Computed values

| compound | symmetry | system | theory | remark | WF [eV] | measured |
|---|---|---|---|---|---|---|
| TiZrNTe2 | R3m | sheet, 3 layers | LDA | doubtful | 4.70 | - |
| MoReS₂Se₂ | Cm | nanosheet, 1 layer | PBE+D3(BJ) | doubtful | 4.72 | - |
| ordered W₀.₅Mo₀.₅N | Imm2 | (100) slab, 5.7 Å film | PBEsol | - | 4.27 | - |
| Ru2FeSn | Fm-3m | (110) surface, 8.7 Å film | PBEsol | - | 4.67 | - |
| zinc-blende niobium mononitride | - | (110) slab, 11.8 Å film | PBEsol | - | 4.37 | NbN (phase not stated): work function = 3.92 eV |
| Ni3Al4 | C2/m | (001) surface, 13.7 Å film | AM05 | - | 4.16 | - |
| intermetallic AgIn | P-6m2 | (11-20) slab, 9.5 Å film | vdW-DF-cx | - | 3.91 | - |
| intermetallic NiCu | - | thin (101)-oriented layer, about 8 Å thick ({111} on the underlying cubic axes), with Ru for the outermost Cu | PBE | - | 5.40 | - |
| lutetium ruthenium boride (LuRuB₄) | Pbam | (010) slab, 17.1 Å film | PBE | - | 4.47 | - |
| zirconium nickel arsenide (ZrNi₄As₂) | P4₂/mnm | (001) slab, 9.3 Å film | PBEsol | - | 4.57 | - |
| ordered Sn₀.₅Ge₀.₅Bi₂Se₄ | Cm | nanosheet, 1 layer | LDA | doubtful | 5.79 | - |
| MgNiO2 | R-3m | (11-20) surface, 8.9 Å film | PBE | - | 3.67 | - |
| face-centered cubic metallic lithium | - | (001) slab, 19.4 Å film | SCAN | - | 3.10 | Li (Im-3m): work function = 2.93 eV (polycrystal, field emission) |
| calcium subnitride | R-3m | (11-20) slab, 5.4 Å film | PBE+D3(BJ) | - | 2.41 | Ca2N (R-3m): work function = 3.5 eV (photoemission) |
| W2CSi | P-6m2 | (11-20) surface, 10.4 Å film | r2SCAN | - | 4.52 | - |
| NiPdGe2 | Pmn21 | (010) surface, 11.3 Å film | LDA | - | 4.86 | - |
| ordered Hf₀.₅Ti₀.₅SeTe | P2/m | nanosheet, 2 layers | LDA | - | 5.23 | - |
| intermetallic TiWNi₂ | P4/mmm | (110) slab, 3.7 Å film | PBEsol | - | 4.15 | - |
| tungsten diphosphide | C2/m | (100) slab, 3.7 Å film | PBE | - | 4.70 | - |
| MoSeTe | P21/m | sheet, 1 layer | LDA | - | 4.94 | - |
| ordered Hf₀.₅Ti₀.₅Si₂ | F222 | (110) slab, 8.4 Å film | optB88-vdW | - | 3.97 | - |
| hafnium zirconium titanium nitride (HfZrTi₄N₆) | C2/m | (100) slab, 9.2 Å film | PBEsol | - | 3.39 | - |
| tetragonal lanthanum carbide | I4/mmm | (001) slab, 16.3 Å film | r2SCAN+D3(BJ) | - | 3.98 | - |
| titanium niobium oxide (TiNbO₄) | - | thin (010)-oriented layer, about 10 Å thick ({110} on the underlying tetragonal axes), with S for the outermost O | LDA | - | 5.27 | - |
| intermetallic TiCu | - | thin (001)-oriented layer, about 12 Å thick, with W for the outermost Ti | r2SCAN | - | 4.98 | - |
| intermetallic CoNiCu | P3m1 | (11-20) slab, 3.7 Å film | PBEsol | - | 4.51 | - |
| FeHSe₂ | Pnma | (100) slab, 11.9 Å film | PBE | doubtful | 4.80 | - |
| intermetallic Ba₂Ca₅ | C2/m | (100) slab, 13.1 Å film | LDA | - | 1.38 | - |
| CeCo2Si2 | I4/mmm | (100) surface, 7.8 Å film | PBEsol | - | 4.19 | - |
| cobalt nickel silicide (CoNi₂Si₆) | Immm | (100) slab, 3.8 Å film | r2SCAN | - | 4.69 | - |
| AsGa₂I | Cm | nanosheet, 2 layers | r2SCAN+D3(BJ) | doubtful | 4.41 | - |
| half-Heusler AuScSn | F-43m | (110) slab, 6.8 Å film | PBEsol | - | 4.35 | - |